Computed values

Within PBEsol+D3, LiCsTeBr6 (space group P312) is found to have an incompressibility of 14 GPa. Within GGA-PBEsol, AlRu2Ge (space group P4/mmm) is found to have an incompressibility of 235 GPa. InAuPd2 (space group P4/mmm) was studied in r²SCAN, where its incompressibility equals 154 GPa. BaP (space group C2/m) was studied in GGA-PBEsol, where its incompressibility equals 39 GPa. Cs2POF5 (space group I4mm) was studied in SevenNet-l3i5 (machine-learned potential), where its incompressibility equals 16 GPa. Within GGA-PBEsol, Ga2Mg6Sr (space group P4/mmm) is found to have an incompressibility of 41 GPa. lanthanum sulfide (space group C2/m) was studied in r²SCAN, where its incompressibility equals 41 GPa. Experimentally, InNbO4 (P2/c) has a bulk modulus of 179 GPa (powder, synchrotron X-ray diffraction under pressure). Within GGA-PBEsol, indium niobate (space group Cmcm) is found to have an incompressibility of 71 GPa. Within PET-MAD-S 1.6+D3(BJ) (machine-learned potential), SrBa2As2O8 (space group R-3m) is found to have an incompressibility of 85 GPa. AlPd7 (space group Fm-3m) was studied in PET-OMat-S (machine-learned potential), where its incompressibility equals 162 GPa. Within GGA-PBEsol, ZnNaRbF6 (space group P312) is found to have an incompressibility of 21 GPa. CuPt6Sc (space group P4/mmm) was studied in GGA-PBEsol, where its incompressibility equals 241 GPa. GaCd2CsSe4 (space group I-42m) was studied in GGA-PBEsol, where its incompressibility equals 35 GPa. Cu3Ba2S5 (space group Cmmm) was studied in GGA-PBEsol, where its incompressibility equals 54 GPa. Within GGA-PBEsol, Zn3CdC4N8 (space group R-3m) is found to have an incompressibility of 115 GPa. SnAlMn (space group I4mm) was studied in PET-OMat-S (machine-learned potential), where its incompressibility equals 143 GPa. Within PET-OMAD-S (machine-learned potential), TaIrCu (space group Cmcm) is found to have an incompressibility of 241 GPa. Al2NbTi (space group P4/mmm) was studied in r²SCAN, where its incompressibility equals 139 GPa. Within PET-MAD-S 1.6 (machine-learned potential), CaCu2InS4 (space group I-42m) is found to have an incompressibility of 58 GPa. Ag2Sc3Cd (space group P4/mmm) was studied in PET-MAD-S 1.6 (machine-learned potential), where its incompressibility equals 75 GPa. Within PET-OMat-S+D3(BJ) (machine-learned potential), LiCd2InSe2S2 (space group Fmm2) is found to have an incompressibility of 44 GPa. Within PET-OMat-S (machine-learned potential), AgNiCu2 (space group Pmm2) is found to have an incompressibility of 137 GPa. SbAs3O4F4 (space group P1) was studied in rVV10, where its incompressibility equals 18 GPa. Within GGA-PBEsol, Ga2InPdLa (space group I-4m2) is found to have an incompressibility of 92 GPa.